DFT results

| Formula | Space group | System | lab value | Functional | Remark | Result |
|---|---|---|---|---|---|---|
| LaCr2AlO6 | R3 | - | - | r²SCAN | not the ground state | magnetic moment 0.60 μB per atom |
| Al$_3$Se$_2$S | P3m1 | on the lattice of Ga3Se2S | - | r2SCAN+D3(BJ) | - | mean nearest-neighbor separation 2.399 Å; average distance from the Al site to its 4 nearest neighbors 2.440 Å |
| Cr3Ir | Pm-3n | - | - | MS2 | - | density of electronic states g(E) within roughly 0.2 eV on either side of the Fermi level 1.352 states/eV per atom |
| magnesium scandium vanadium oxide (Mg$_2$ScVO$_6$) | R3 | - | - | GGA-PBEsol | - | conduction-band effective mass 3.26 m_e |
| platinum copper silicide (Pt$_5$CuSi) | P4/mmm | - | - | SG4 | - | volume per atom 14.7 Å3/atom |
| strontium copper oxide (SrCu$_2$O$_2$) | I4$_1$/amd | - | - | r²SCAN | - | conduction-band effective mass 0.53 m_e |
| manganese ruthenium germanide (MnRuGe) | P6$_3$/mmc | - | - | HISS | - | density of electronic states g(E) within roughly 0.2 eV on either side of the Fermi level 0.290 states/eV per atom; spin polarisation in the vicinity of the Fermi level 34.08 %; maximum atom-resolved spin moment 4.056 μB |
| C38-type manganese aluminum germanide | - | -2.25% biaxial strain in the (001) plane, other dimensions held | unstrained MnAlGe (Cu2Sb type, P4/nmm): saturation moment per atom 0.567 μB | HISS | - | magnetic moment 1.05 μB per atom |
| CsTaSb$_2$O$_8$ | C2/m | on the lattice of CsTaAs2O8 | - | HSE | - | calculated band gap 4.44 eV |
| SrPbHgO$_2$Cl$_2$ | Cm | - | - | HLE17 | - | conduction-band effective mass 0.87 m_e |
| Rb$_2$CdGeO$_4$ | I$\bar{4}$ | - | - | GGA-PBEsol | - | static ε$_r$ 12.9 |
| ZrMoS$_2$Te$_2$ | P$\bar{6}$m2 | - | - | rev-vdW-DF2 | - | formation energy -0.73 eV per atom |
| AlN | P63/mmc | - | AlN (P63mc): volume 10.43 Å³/atom (diffraction) | r2SCAN+rVV10 | - | volume per atom 15.3 Å3/atom |
| Ba$_3$GeO$_5$ | P$\bar{4}$3m | - | - | OFR2 | - | volume per atom 18.8 Å3/atom |
| intermetallic V$_6$CrRu | Cmmm | - | - | GGA-PBEsol | - | density of electronic states g(E) within roughly 0.2 eV on either side of the Fermi level 1.067 states/eV per atom |
| Pt2Si | I4/mmm | - | - | vdW-DF-cx | - | Debye temperature from elastic constants 273.6 K |
| intermetallic MnAuLi | I4mm | on the lattice of MnAuAg | - | GGA-PBEsol | - | density of electronic states g(E) within roughly 0.2 eV on either side of the Fermi level 0.390 states/eV per atom; mean Fermi velocity ⟨v$_F$⟩ 5.749 10⁵ m/s; spin polarisation in the vicinity of the Fermi level -23.70 %; maximum atom-resolved spin moment 3.917 μB; magneto-crystalline anisotropy energy (MAE) per volume (positive values favour an easy axis) -0.213 MJ/m³; orbital moment of the most magnetic element -0.002 μB |
| intermetallic Ti$_2$Nb$_2$WRu$_3$ | P4mm | P4mm order with 17% unlike pairs | - | LDA | - | density of electronic states g(E) within roughly 0.4 eV on either side of the Fermi level 0.675 states/eV per atom |
| intermetallic BaNiPb$_3$ | I4mm | on the lattice of BaNiSn3 | - | TM | - | density of electronic states g(E) within roughly 0.2 eV on either side of the Fermi level 0.348 states/eV per atom |
| silver gold indium oxide (AgAu$_3$In$_4$O$_8$) | Imm2 | - | - | mBJ | - | conduction-band effective mass 0.47 m_e |
| intermetallic NiCo$_2$CuSn$_4$ | C2/m | - | - | GGA-PBEsol | - | calculated band gap 0.00 eV |
| 4H-ZnS | P63mc | - | ZnS (F-43m): highest zone-centre phonon 278 cm⁻¹ (at 16 K, by Raman scattering) | GGA-PBEsol | without LO-TO splitting | maximum zone-center phonon frequency (no LO-TO splitting) 338 1/cm |
| Ag2CaGe | Fm-3m | - | - | SCAN | - | density of electronic states g(E) within roughly 0.2 eV on either side of the Fermi level 0.214 states/eV per atom; mean Fermi velocity ⟨v$_F$⟩ 8.843 10⁵ m/s |
| FeCo3Ni3 | P63/m | -2.4% biaxial strain in the (0001) plane | - | r²SCAN | - | density of electronic states g(E) within roughly 0.4 eV on either side of the Fermi level 0.634 states/eV per atom; spin polarisation in the vicinity of the Fermi level -58.24 %; maximum atom-resolved spin moment 2.940 μB; E(ε) − E(0) 19.78 meV/atom; ⟨σ$_∥$⟩ (tension positive) -13.05 GPa |
| V5CuFe4 | P4/mmm | - | - | rVV10 | - | magnetic moment 0.14 μB per atom |
| NaCuCdS2 | P3m1 | at 1.5 GPa | - | DSH | - | calculated band gap 1.99 eV |
| cinnabar-type cadmium telluride | - | +3.6% shear strain between [11-20] and [0001] | unstrained CdTe (F-43m): refractive index 2.75 (at 1400 nm) | r²SCAN | - | onset energy of strong light absorption (abs. coeff. 10/μm) 2.370 eV; optical reflectivity at a wavelength of 589 nm 33.80 %; RI at 589 nm 3.759; Im(ñ) at 589 nm 0.254; RI at 193 nm 1.197; Im(ñ) at 193 nm 2.054 |
| calcium nickel manganese oxide (Ca$_3$NiMnO$_6$) | R$\bar{3}$c | - | - | r²SCAN | not the ground state | magnetic moment 0.45 μB per atom |
| intermetallic TaZn$_7$ | Fm$\bar{3}$m | +3% uniaxial strain along [111], other dimensions held | - | PET-OMAD-S (machine-learned potential) | - | E(ε) − E(0) 6.960 meV/atom; uniaxial stress (+ tensile, − compressive) 4.885 GPa |
| ZnPb3S3Se | R3m | - | - | WC | doubtful: it includes the strain energy of another functional's geometry | formation energy -0.55 eV per atom |
| Hf2W | C2/m | - | - | r²SCAN | - | density of electronic states g(E) within roughly 0.2 eV on either side of the Fermi level 0.800 states/eV per atom |
| sodium lithium chromium oxide (NaLi$_2$CrO$_4$) | I$\bar{4}$2m | at 5 GPa | - | r²SCAN | - | unit-cell parameter a 4.988 Å; lattice constant c 6.575 Å; mass density 3.103 g cm⁻³; mean nearest-neighbor separation 1.839 Å; smallest first-neighbour distance of lithium 1.921 Å; longest center-to-vertex distance in the Li coordination polyhedron 1.921 Å |